alpha-tellurium dioxide, (101) surface, thickness t = 8.1 Å by r²SCAN+D4 → ionization potential 6.28 eV
half-Heusler IrMnSb [F-43m, cubic] by DFT-PBEsol → lattice parameter along the a axis 6.032 angstrom; vs measured: a = 6.164 Å (powder)
cubic strontium fluoride [Fm-3m, cubic], (110) surface, thickness t = 8.2 Å by DFT-PBE → E_surf 0.66 J m⁻²; vs measured: SrF2 (fluorite, Fm-3m): surface energy 0.356 J/m² (controlled cleavage)
InAl2Sb3 [Imm2, orthorhombic], (100) surface, thickness t = 8.9 Å by r²SCAN+D3(BJ) → theoretical band gap Eg 1.07 eV